Simulation summary

Crystal & Space group & System & Method & Remark & Result & lab value \\
\hline
V2CoNiSi8 & R3m, No. 160 & biaxially strained by -1% in the (0001) plane & rev-vdW-DF2 & - & volume 13.9 Å3/atom & - \\
SnMoS2Se2 & P3m1 & +1.6% biaxial strain in the (0001) plane, other dimensions held & r2SCAN+rVV10 & - & mean density of states in a window of roughly ±0.2 eV centred on E_F 0.155 states/eV per atom & - \\
GeSSe & P2/m, No. 10 & - & PBE+D3(BJ) & - & shear modulus (VRH average) 23.14 GPa; E_Hill 58.03 GPa & - \\
GaBGeO & P3m1, No. 156 & at 10 GPa & GGA-PBEsol & - & unit cell dimension a 3.314 Å; unit-cell parameter c 5.318 Å; mass density 5.554 g/cm³; ⟨d_NN⟩ 1.800 Å; average of the 3 shortest interatomic distances from the Ge site 2.027 Å & - \\
aluminum nitride & - & biaxially strained by +1.2% in the (0001) plane & MEAM (force field) & - & energy relative to the unstrained structure 3.221 meV atom⁻¹; average in-plane stress (tensile positive) 4.002 GPa & - \\
Mg2SSe & P4/mmm, No. 123 & +0.75% uniaxial deformation along [110] & MACE-MPA-0 (machine-learned potential) & - & volume 19.4 Å3/atom & - \\
TaVO5 & P21/m, No. 11 & - & GGA-PBEsol & - & volume 12.8 Å3/atom & TaVO5 (Pnma): volume = 16.19 Å³/atom (diffraction) \\
CdB2HfO6 & R-3, No. 148 & biaxially strained by +2.4% in the (0001) plane & GGA-PBEsol & - & energy relative to the unstrained structure 10.54 meV atom⁻¹; average in-plane stress (tensile positive) 6.711 GPa & - \\
Mn2NiGaN & P4/mmm, No. 123 & shear strain of +5.4% between the [001] and [100] directions & GGA-PBEsol & - & calculated VBM–CBM gap 0.00 eV & - \\
HfNb3N4 & Pm-3m, No. 221 & - & r2SCAN+SOC & doubtful: it includes the strain energy of another functional's geometry & formation enthalpy -1.30 eV/atom & - \\
Pb2SSe & Pmm2, No. 25 & - & GGA-PBE & - & unit cell dimension a 4.323 Å; length of lattice vector b 6.114 Å; unit-cell parameter c 4.356 Å; mass density 7.579 g/cm³; ⟨d_NN⟩ 2.980 Å; distance from sulfur to the closest atom in its first coordination shell 2.922 Å & - \\
alpha-titanium & - & - & rev-vdW-DF2 & - & elastic stiffness c13 82.84 GPa; elastic stiffness c33 193.1 GPa; elastic stiffness c44 37.37 GPa; Poisson's ratio ν_H in the Hill approximation 0.349; aggregate compressional wave velocity V_P 6.053 km/s; aggregate shear-wave velocity V_S 2.917 km/s & C13 = 69 GPa (hcp alpha, single crystal, ultrasonic), C33 = 181 GPa (hcp alpha, single crystal, ultrasonic), C44 = 47 GPa (hcp alpha, single crystal, ultrasonic), Poisson's ratio = 0.321 (293 K), longitudinal speed of sound = 6070 m/s (298 K), transverse speed of sound = 3.12 km/s \\
GaIn4P4As & R3m & - & r²SCAN & - & calculated E_g (direct) 0.503 eV & - \\
Pb3HfTi2O9 & Cmmm, No. 65 & - & GGA-PBE & - & volume 13.1 Å3/atom & - \\
Be2NiAgAl2 & Pm, No. 6 & at 12 GPa & GGA-PBEsol & - & mean density of states in a window of roughly ±0.4 eV centred on E_F 0.290 states/eV per atom & - \\
KNaBi2O6 & R3, No. 146 & - & GGA-PBEsol & - & calculated E_g (direct) 1.279 eV & - \\